Simulation summary

| formula | symmetry | case | method | remark | result | experiment |
|---|---|---|---|---|---|---|
| Ta₅WC₆ | No. 65 | - | WC | - | average volume per atom 10.9 Å³/atom | - |
| Ge₃Si₅ | No. 8 | ε_[100] = +1%, uniaxial | LDA | - | average electron effective mass 0.27 m0 | - |
| tungsten monocarbide (WC) | No. 186 | - | PBEsol | - | density of states within about 0.4 eV of the Fermi energy 0.527 states/eV per atom | - |
| Si2CGe | P3m1 | -2.4% uniaxial strain along [0001] | GFN1-xTB (tight binding) | - | wavenumber of the lowest-lying optical phonon at the Brillouin zone centre (negative if imaginary) 94.38 cm-1 | - |
| HgZnSeTe | No. 156 | - | mBJ | - | hole effective mass (harmonic mean over directions) 0.209 m0 | - |
| Sn₃Ge₃Si₄ | No. 44 | - | LAK | - | ΔHf 0.15 eV per atom | - |
| zirconium silicon telluride (ZrSiTe) | No. 129 | (100) plane strained biaxially by +1%, remaining dimensions unchanged | r2SCAN+rVV10 | - | wavenumber of the lowest-lying optical phonon at the Brillouin zone centre (negative if imaginary) 69.95 cm-1 | - |
| fluorite TiO2 | Fm-3m | - | PBE | - | calculated Eg (direct) 1.776 eV | TiO2 (anatase, I41/amd): smallest direct gap = 3.98 eV (experiment quoted from earlier work) |
| demicheleite-(Br) (BiSBr) | Pnma | +1.5% uniaxial strain along [010] | r2SCAN+D3(BJ) | - | hole effective mass (harmonic mean over directions) 0.813 m0; strain-induced change in total energy 0.963 meV atom⁻¹; uniaxial normal stress (compression negative) 0.766 GPa | - |
| Co₂NiCu₂ | No. 44 | (010)-plane biaxial strain: +1% | PBEsol | - | calculated VBM–CBM gap 0.00 eV | - |
| Hf₃Nb₅C₂N₆ | No. 38 | (001)-plane biaxial strain: -1% | optB88-vdW | - | density of states within about 0.4 eV of the Fermi energy 0.327 states/eV per atom | - |
| K2S3 | Cmc21 | - | PBEsol | - | a-axis lattice constant 7.164 Å; unit cell dimension b 10.00 Å; lattice constant c 7.285 Å; ρ_calc 2.219 g/cm³; mean distance to the closest neighbouring atom 2.507 Å; min. K–1NN distance 3.078 Å | a = 7.309, b = 9.914, c = 7.473 Å (diffraction, on the paper's own axes), density = 2.102 g/cm³ |
| ScInN2 | R-3m | -2.4% biaxial strain in the (0001) plane, other dimensions held | PBEsol | - | wavenumber of the lowest-lying optical phonon at the Brillouin zone centre (negative if imaginary) 148.8 cm-1; mean electronic dielectric constant ε∞ 8.810 | - |
| MnP-type iron monoarsenide | No. 62 | - | PET-OMat-S (machine-learned potential) | - | ΔHf -0.20 eV per atom | formation enthalpy = -43.51 kJ/mol, or -0.2255 eV/atom (westerveldite, 298.15 K) |
| Tl₃AsSe₂S | No. 8 | ε_[001] = -0.8%, uniaxial | PBEsol | - | hole effective mass (harmonic mean over directions) 0.434 m0 | - |
| 1T-HfSe2 | P-3m1 | -0.5% biaxial strain in the (0001) plane | CHGNet 0.3.0+D3(BJ) (machine-learned potential) | - | average volume per atom 23.8 Å³/atom | - |
| Li₂HgGeO₄ | No. 20 | ε_[010] = +3%, uniaxial | PBE | - | calculated VBM–CBM gap 1.55 eV | - |
| Ba₃ZrTi₂O₉ | No. 99 | - | PBE0 | - | calculated Eg (direct) 4.146 eV | - |
| Sn₇Si | No. 8 | (001)-plane biaxial strain: -0.75% | PBEsol | - | density of states within about 0.2 eV of the Fermi energy 0.076 states/eV per atom; strain-induced change in total energy 0.952 meV atom⁻¹; average in-plane stress (tensile positive) -0.625 GPa | - |
| Cd₂SnMgO₄ | No. 25 | (001) plane strained biaxially by +1.6%, remaining dimensions unchanged | PBE0@PBE | - | calculated VBM–CBM gap 2.21 eV | - |
| vacancy-ordered double perovskite K2TiCl6 | Fm-3m | - | PBEsol | doubtful | hole effective mass (harmonic mean over directions) 1.357 m0 | - |
| RuPtInSb | Cm | -1.2% biaxial strain in the (001) plane | PBEsol | - | density of states within about 0.2 eV of the Fermi energy 0.469 states/eV per atom | - |
| Co₃Fe | No. 221 | - | PBEsol | - | average volume per atom 10.6 Å³/atom | - |
| GaBP₂ | No. 156 | ε_[0001] = -2%, uniaxial | revPBE | - | calculated Eg (direct) 0.750 eV | - |
| Hf₂NiCu | No. 38 | (001)-plane biaxial strain: -0.5% | PBEsol | - | a-axis lattice constant 4.046 Å; unit cell dimension b 3.210 Å; lattice constant c 9.856 Å; ρ_calc 12.44 g/cm³; mean distance to the closest neighbouring atom 2.604 Å; min. Cu–1NN distance 2.546 Å | - |
| InGa₂As₃ | No. 156 | - | PET-OMat-S+D3(BJ) (machine-learned potential) | - | ΔHf -0.22 eV per atom | - |
| strontium dialuminate (SrAl₄O₇) | No. 15 | ε_[100] = -1.2%, uniaxial | PBEsol | - | average volume per atom 13.1 Å³/atom | unstrained SrAl4O7 (C2/c): volume = 13.03 Å³/atom (diffraction) |
| InI3 | P21/c | -3% biaxial strain in the (001) plane | r2SCAN+D3(BJ) | - | average volume per atom 42.7 Å³/atom | - |
| Na2PbO2 | P212121 | - | PBEsol | - | ρ_calc 5.677 g/cm³; mean distance to the closest neighbouring atom 2.219 Å; a-axis lattice constant 5.030 Å; unit cell dimension b 6.752 Å; lattice constant c 9.823 Å; average distance from the Pb site to its 3 nearest neighbors 2.220 Å | - |
| WMoSe₄ | No. 11 | +2.4% strain along [100], no Poisson relaxation | PBE+D3(BJ) | - | strain-induced change in total energy 6.960 meV atom⁻¹; uniaxial normal stress (compression negative) 4.566 GPa | - |
| Ti₂NbN₃ | No. 164 | (0001)-plane biaxial strain: +1.6% | PBEsol | - | strain perpendicular to the (0001) plane -1.328 % | - |
| Al2TaNbO8 | Cm | - | PBE | doubtful: it includes the strain energy of another functional's geometry | ΔHf -2.91 eV per atom | - |